Calculated properties

| Compound | Space group | System | measured | Theory | Remark | Result |
|---|---|---|---|---|---|---|
| CsCl-type RhAl | - | - | a = 2.98 Å (CsCl type) | rVV10 | - | lattice constant a 3.018 Å |
| EuCdGeS4 | Ama2 | - | - | RPBE | - | site-resolved spin magnetic moment of Eu 6.84 μ_B |
| BIBO (BiB3O6) | - | r2SCAN-D4 optimized structure | refractive index = 1.7585 (single crystal, least principal value) | r²SCAN | of the electrons alone, at long wavelengths | n 1.84; birefringence δ 0.164 |
| chalcostibite CuSbS2 | Pnma, no. 62 | lattice parameters and atomic positions from r2SCAN+rVV10 | band gap = 1.5 eV (direct, p-type) | r²SCAN0 | - | calculated E_gap 2.45 eV |
| NaCrSi2O6 | C2/c, no. 15 | - | a = 9.579, b = 8.722, c = 5.267 Å (single crystal, 297 K, single-crystal X-ray diffraction, on the paper's own axes) | HSE | - | lattice constant a 9.604 Å; b 8.720 Å; unit-cell parameter c 5.288 Å; crystallographic angle β 107.86 degrees |
| CoNb2O6 (cobalt niobium oxide) | Pbcn, no. 60 | - | volume = 11.32 Å³/atom (diffraction) | revPBE+D3 | D3 may have made this false | volume per atom 11.3 Å^3/atom |
| Li3N (lithium nitride) | P6/mmm, no. 191 | at the r²SCAN equilibrium geometry | - | PBE0 | - | calculated direct band gap 2.88 eV |
| ilmenite NaBiO3 | - | - | band gap = 2.6 eV | r²SCANh | - | calculated E_gap 2.57 eV |
| Ag5SbS4 | Cmc21, no. 36 | - | band gap = 1.6 eV (stephanite) | B3LYP | it relaxed far from the starting structure | calculated E_gap 2.12 eV |
| monoclinic KClO3 | - | - | formation enthalpy = -391 kJ/mol (298 K) | BEEF-vdW | - | ΔEf -0.75 eV atom⁻¹ |
| alpha-Na2MoO4 | - | - | optical gap = 4.57 eV (absorption edge from [F(R)hv]^2 plot, UV-Vis diffuse reflectance) | LAK | - | calculated direct band gap 4.89 eV |
| wolframite-type MnWO4 | - | - | a = 4.824, b = 5.75, c = 4.99 Å (on the paper's own axes) | PBE+U | - | lattice constant a 4.895 Å; b 5.866 Å; unit-cell parameter c 5.059 Å; crystallographic angle β 91.27 degrees |
| Tl2Te3 (thallium telluride) | Cc, no. 9 | lattice parameters and atomic positions from r2SCAN+rVV10 | Tl2Te3 (C2/c): band gap = 0.7 eV (single crystal, conductivity and Hall effect) | CAM-B3LYP | - | calculated direct band gap 3.39 eV |
| ZnCr2O4 (zinc chromium oxide) | Fd-3m, no. 227 | - | formation enthalpy = -1539 kJ/mol (third-law analysis of published high-temperature equilibria) | PBE0 | - | ΔEf -2.22 eV atom⁻¹ |
| Ni3(BO3)2 | Pnnm | - | volume = 9.07 Å³/atom (diffraction) | HSE06+D3 | D3 may have made this false | volume per atom 8.9 Å^3/atom |
| rhombohedral B4C | - | - | formation enthalpy = -17.1 kcal/mol, or -0.148 eV/atom (298 K) | r²SCAN | - | ΔEf -0.05 eV atom⁻¹ |
| hexagonal Mn5Si3 | P63/mcm, no. 193 | - | volume = 12.44 Å³/atom (diffraction) | r²SCANh | - | volume per atom 13.0 Å^3/atom |
| PbF2 (lead fluoride) | Fm-3m, no. 225 | - | longitudinal speed of sound = 3.431 km/s (fluorite, single crystal, 300 K, Hill average of single-crystal constants, ultrasonic pulse), Debye temperature = 225 K (cubic, single crystal) | r²SCAN | - | longitudinal wave velocity vl 3.74 km s⁻¹; Debye temperature θD 229 K |
| rock-salt YN | - | - | smallest direct gap = 1.45 eV (powder, optical absorption edge) | RPBE | - | calculated direct band gap 0.70 eV |
| BaMn2P2 | I4/mmm | - | - | rVV10 | - | total magnetic moment per atom 0.58 μB/atom |
| IrSi3 (iridium silicide) | P63mc, no. 186 | - | - | r²SCAN+D3 | - | total magnetic moment per atom 0.00 μB/atom |
| rock-salt RbCl | Fm-3m | - | shear modulus = 7.5 GPa (cubic, 293 K, polycrystal average from single-crystal data), Young's modulus = 19 GPa (polycrystal, 298 K), Poisson's ratio = 0.3 (polycrystal, 298 K), C11 = 36.4 GPa (295 K), C12 = 6.3 GPa (rocksalt) | B3LYP | - | modulus of elasticity in shear (isotropic) 7.90 GPa; E (polycrystalline average) 20.0 GPa; ν (polycrystalline) 0.264; single-crystal elastic constant C11 31.5 GPa; single-crystal elastic constant C12 5.4 GPa; single-crystal elastic constant C13 5.4 GPa |
| Na2Be4(B2O5)(BO3)2 | P1, no. 1 | - | - | optB88-vdW | - | calculated direct band gap 5.00 eV |
| NaNO2 | Imm2, no. 44 | - | optical gap = 3.22 eV (77 K, optical absorption onset) | vdW-DF2 | - | calculated E_gap 2.41 eV |